Formula, Symmetry, Case, Functional, Remark, Result, experiment
PbRuO2S, P4/mmm, -, PBE, -, V/N 15 Å3/atom, -
trigonal Te, P3221, -1.6% uniaxial strain along [11-20], PBEsol, -, V/N 31 Å3/atom, unstrained Te (P3121): volume = 33.94 Å³/atom (diffraction)
Fe3Sn intermetallic, Fm-3m, -, PBE, without LO-TO splitting, ω_max(Γ) 242 1/cm, -
Gd2Au2Pb, P4/mbm, -, PBE+U, -, maximum spin magnetic moment on a single atom 6.940 μ_B, -
TiMoRu6 intermetallic, P-6m2, -, LDA (VWN), -, electronic density of states near the Fermi level (within about 0.2 eV) 1.258 states/eV per atom, -
aluminum oxide (Al2O3), R3m, +1.2% uniaxial deformation along [0001], PBEsol, -, average lateral strain -0.187 %, -
zirconium tin chloride (ZrSnCl6), P-31m, -, optB88-vdW, -, V/N 30 Å3/atom, -
Zr2CN, P4/mmm, -, PBEsol, -, elastic stiffness coefficient c13 108.4 GPa; elastic stiffness coefficient c33 545.0 GPa; elastic stiffness coefficient c44 165.8 GPa; VRH Poisson's ratio 0.207; longitudinal acoustic velocity (polycrystalline average) 8.419 km s⁻¹; S-wave velocity of the polycrystalline material 5.115 km s⁻¹, -
indium aluminum phosphide (In2AlP3), P3m1, under biaxial strain of +1% in the (11-20) plane, PBE, doubtful, "average high-frequency dielectric constant 10.25; n_avg (long-wavelength limit, mean over directions) 3.202", -
PbLi2Sn intermetallic, Fm-3m, "+4.5% shear, axes [110] and [001]", PBE, -, strain energy per atom 2.930 meV/atom; shearing stress (τ) 1.085 GPa, -
Cd3Zn3C2Te2, Cmm2, +3.6% biaxial strain in the (001) plane, PBE, -, V/N 22 Å3/atom, -
FeZn3C4, Immm, at 8 GPa, PBEsol, -, V/N 9 Å3/atom, -
silver cadmium vanadium oxide (AgCdVO4), Pnma, -1.2% uniaxial deformation along [001], SevenNet-0 (machine-learned potential), -, strain energy per atom 0.411 meV/atom; axial stress under uniaxial loading (tensile positive) -0.782 GPa, -
ordered Ge0.5Si0.5O2, Cmmm, "+2.25% shear, axes [001] and [100]", rigid-ion Morse (force field), -, frequency of the lowest Γ-point optical mode (negative values denote imaginary frequencies) 188.3 1/cm, -
BiSbSTe2, R3m, -2% biaxial strain in the (0001) plane, PBE+D3(BJ), doubtful, "average high-frequency dielectric constant 32.10; n_avg (long-wavelength limit, mean over directions) 5.665", -
SiN2O7, P63/m, -, PBEsol, -, V/N 10 Å3/atom, -
indium gallium aluminum arsenide (InGaAlAs3), Imm2, -, PBE, doubtful: the gap is so narrow that the bands may be inverted, electron effective mass 0.02 m_0, -
gallium oxide (Ga2O3), R-3, lattice fixed to that of Al2O3, PBE, -, elastic stiffness coefficient c33 364.8 GPa; elastic stiffness coefficient c44 88.02 GPa; VRH Poisson's ratio 0.330; longitudinal acoustic velocity (polycrystalline average) 8.036 km s⁻¹; S-wave velocity of the polycrystalline material 4.051 km s⁻¹; θD^el 645.0 K, "unstrained Ga2O3 (C2/m): Debye temperature = 738 K; unstrained Ga2O3 (β, C2/m): Poisson's ratio = 0.295 (Voigt average from measured single-crystal stiffnesses)"
rock salt CsCl, Fm-3m, -, HSE06@PBE, -, theoretical band gap Eg 6.3 eV, CsCl (Pm-3m): band gap = 8.3 eV
TiZr2NbSi4, Pmmm, -, PBE, -, enthalpy of formation -0.5 eV atom⁻¹, -
ordered Hf0.25Ti0.75O2, Cmmm, under biaxial strain of -0.5% in the (001) plane, HSE06, -, theoretical lowest direct bandgap 3.687 eV, -
VSnSe3S, -, "sheet, -1.6% biaxial strain in its plane", PBE, -, electronic density of states near the Fermi level (within about 0.2 eV) 0.451 states/eV per atom; degree of spin polarisation around EF 59.58 %; maximum spin magnetic moment on a single atom 1.201 μ_B, -
B3N2Sb, P31m, -, GW (G0W0@PBE), -, theoretical lowest direct bandgap 2.624 eV, -
InBN2, P3m1, -, PBE, -, hole eff. mass (directional harmonic avg.) 0.233 m_0, -
Hf5P5O2, C2/m, -, PBEsol, -, V/N 16 Å3/atom, -
Pt6AgIn, P4/mmm, -1% biaxial strain in the (110) plane, PBEsol, -, electronic density of states near the Fermi level (within about 0.2 eV) 0.866 states/eV per atom; strain energy per atom 2.801 meV/atom; average in-plane stress (σxx + σyy)/2 (tensile > 0) -2.756 GPa, -
In2SeS, -, "sheet, -1.5% biaxial strain in its plane", PBE, -, strain energy per atom 3.323 meV/atom; mean in-plane 2D stress (positive = tensile) -1.097 N/m, -
BiSb3Se3Te3, -, "sheet, in-plane uniaxial ε = +3%, ⊥ shortest lattice translation, other dimensions kept constant", MACE-MPA-0+D3(BJ) (machine-learned potential), -, strain energy per atom 4.122 meV/atom; uniaxial stress as force per unit width (positive for tension) 1.407 N/m, -
barium bismuth tantalum oxide (Ba2BiTaO6), Pmm2, -, revPBE, -, electron effective mass 1.30 m_0, -
Cu2CdTiTe4, I-42m, +0.5% uniaxial strain along [110], PBEsol, -, theoretical lowest direct bandgap 0.352 eV, -
Li2TaSbO6, R3, -, MACE-MPA-0 (machine-learned potential), -, enthalpy of formation -2.3 eV atom⁻¹, -
high tridymite (SiO2), -, "under uniaxial strain of +1.6% in the [0001] direction, other dimensions fixed", PBEsol, without LO-TO splitting, ω_max(Γ) 1216 1/cm, unstrained SiO2 (P42/mnm): highest zone-centre phonon = 966.2 cm⁻¹ (Raman)